First-principles data

crystal  space group  system  functional  remark  volume per atom [A^3/atom]  experiment
R8 silicon  -  -  spline MEAM (force field)  doubtful: this method may have relaxed the cell to another structure than the given one  17  Si (Fd-3m): volume 20.02 Å³/atom (diffraction)
Mg5ZnO6  C2/m  -3.6% uniaxial strain along [100]  LDA  -  9  -
inverse spinel magnesium gallate  Imma, No. 74  -1.6% uniaxial strain along [010]  PBE  -  10  -
CoFeMo4B4  P4/m, No. 83  +1% biaxial strain in the (110) plane  MACE-MPA-0 (machine-learned potential)  -  10  -
AlGa2Sc3N6  P3m1, No. 156  -  MACE-MPA-0 (machine-learned potential)  -  13  -
SnCrO4  Cmmm, No. 65  -  PBEsol  -  11  -
Mg2SSe  P-4m2, No. 115  -  PBEsol  -  24  -
Zn3SiO5  P4/nmm  -1% biaxial strain in the (001) plane  PET-OMAD-S (machine-learned potential)  -  10  -
VNb2Ta2N5  Imm2, No. 44  at 2 GPa  PBEsol  -  10  -
potassium niobate (KNbO3)  P4mm, No. 99  +2.25% biaxial strain in the (001) plane  MACE-MPA-0 (machine-learned potential)  -  14  unstrained KNbO3 (P4mm): volume 12.98 Å³/atom (diffraction)
rock-salt cobalt monohydride  -  -  r²SCAN  -  6  -
Ni3Fe2Mn  Pmmm, No. 47  -  MEAM (force field)  -  12  -
Be3CdS3Se  R3m  -  PET-OMat-S (machine-learned potential)  -  18  -
paraelectric lithium tantalate  -  -2% uniaxial strain along [0001]  PBEsol  -  11  unstrained LiTaO3 (R3c): volume 10.56 Å³/atom (diffraction)
VTiO4  Cm, No. 8  -  PBE  -  12  -
NbTaC2  P-6, No. 174  +2.4% biaxial strain in the (0001) plane  r²SCAN  -  13  -
ilmenite NiTiO3  R-3  +1.2% uniaxial strain along [1-100]  PBE  -  10  unstrained NiTiO3 (R-3): volume 10.11 Å³/atom (diffraction)
MnCrO4  Cmmm, No. 65  -  PBEsol  -  9  MnCrO4 (Cmcm): volume 12.84 Å³/atom (298 K, diffraction)
Ni6GaAl  P4/mmm  +2% biaxial strain in the (001) plane  PBEsol  -  11  -
SnNiIn2  P4/mmm, No. 123  -  PET-OMat-S (machine-learned potential)  -  21  -
NaAsF4  Cmcm, No. 63  -  PBEsol  -  19  -
Se5Te  C2, No. 5  -3% biaxial strain in the (010) plane  PBE+D3(BJ)  -  25  -
α-silicon nitride  -  +1.6% biaxial strain in the (11-20) plane  PET-MAD-S 1.6+D3(BJ) (machine-learned potential)  -  11  unstrained Si3N4 (P31c): volume 10.49 Å³/atom (diffraction)
Cu7InO4  C2/m, No. 12  -  MACE-MPA-0 (machine-learned potential)  -  14  -
SnPbK2Cl6  P4/mmm, No. 123  -  PET-MAD-S 1.6 (machine-learned potential)  -  35  -
rutile-type chromium dioxide  -  -  PBEsol  -  9  volume 9.50 Å³/atom (diffraction)
SrCdSnH2  P3m1  -  r²SCAN  -  19  -
tin dioxide (SnO2)  C2/c, No. 15  -  PBE  -  17  SnO2 (P42/mnm): volume 11.92 Å³/atom (diffraction)
cobalt aluminide (CoAl)  P-6m2, No. 187  -  SevenNet-l3i5 (machine-learned potential)  -  13  -
dicobalt silicide (Co2Si)  P6_3/mmc, No. 194  at 6 GPa  r²SCAN  -  10  Co2Si (Pnma) at ambient pressure: volume 10.89 Å³/atom (diffraction)
tantalum dioxychloride (TaO2Cl)  P4/mmm, No. 123  -  SevenNet-l3i5 (machine-learned potential)  -  19  -
Hg4SeTe3  I-42m, No. 121  -  PET-MAD-S 1.6 (machine-learned potential)  -  34  -